DFT results

monoclinic Co₆HfZr₂Si₆ [C2/m], -1.5% uniaxial deformation along [100]
functional: PET-OMat-S (machine-learned potential)
volume: 13 Å³/atom

In3As2Sb [Cm], Cm order with 44% unlike pairs
functional: MACE-MPA-0 (machine-learned potential)
elastic Debye temperature: 193.8 K

B2 CoTi [Pm-3m]
functional: DFT (PBE)
density: 6.705 g/cm³
mean distance to the nearest neighbour: 2.580 Å
lattice constant a: 2.979 Å
mean distance from the Ti site to its 8 nearest neighbours: 2.580 Å
expt.: a = 2.994 Å (cubic)

BaZrPb2Se7 [Imma]
functional: SevenNet-l3i5 (machine-learned potential)
remark: without LO-TO splitting
highest zone-center phonon: 187 cm-1

tetragonal LaPd₂P₂ [I4/mmm], under biaxial strain of +1.2% in the (001) plane
functional: PET-OMat-S (machine-learned potential)
volume: 18 Å³/atom

rhombohedral Li₅Cl₄Br [R3̄m]
functional: DFT (PBE)
volume: 18 Å³/atom

half-Heusler YPtBi, under biaxial strain of -1.5% in the (111) plane
functional: DFT (PBEsol)
remark: without LO-TO splitting
highest zone-center phonon: 171 cm-1

tetragonal AlSc₄N₅ [I4/m]
functional: DFT (PBE)
remark: doubtful: the gap is so narrow that the bands may be inverted
hole mass (harmonic mean over directions): 0.383 m_e

rhombohedral HfZr₂Nb₂O₁₀ [R3̄m]
functional: DFT (PBEsol)
remark: doubtful
density of states within about 0.4 eV of the Fermi level: 0.518 states/eV per atom

CdI2-type MgI₂ [P3̄m1], +2.4% biaxial (0001) strain at constant perpendicular cell length
functional: vdW-DF2
lowest optical phonon at the zone centre (negative if imaginary): 61.47 cm⁻¹

cubic InP [F4̄3m], under biaxial strain of +2% in the (001) plane
functional: PET-OMat-S (machine-learned potential)
volume: 27 Å³/atom
expt.: unstrained InP (F-43m): volume = 25.41 Å³/atom (diffraction)

triclinic ScInSiGeO₇ [P1], under biaxial strain of -1.2% in the (001) plane
functional: DFT (PBE)
hole mass (harmonic mean over directions): 2.077 m_e

monoclinic InGa₅Al₂Sb₈ [Cm]
functional: PET-OMat-S+D3(BJ) (machine-learned potential)
shear modulus (Hill average): 26.14 GPa
Young's modulus (Hill average): 66.80 GPa
Poisson's ratio (Hill average): 0.278
Vickers hardness (empirical estimate): 3.947 GPa
longitudinal speed of sound in a polycrystal: 4.035 km/s
transverse speed of sound in a polycrystal: 2.239 km/s

orthorhombic Ga₃AlN₄ [Pmc2₁], +1.5% uniaxial deformation along [100]
functional: DFT (PBE)
volume: 12 Å³/atom

monoclinic ZrPtS₄ [P2/m], +1.5% biaxial (100) strain at constant perpendicular cell length
functional: vdW-DF2
electron effective mass: 0.47 m_e

4H-SnS₂
functional: r2SCAN+D3(BJ)
volume: 23 Å³/atom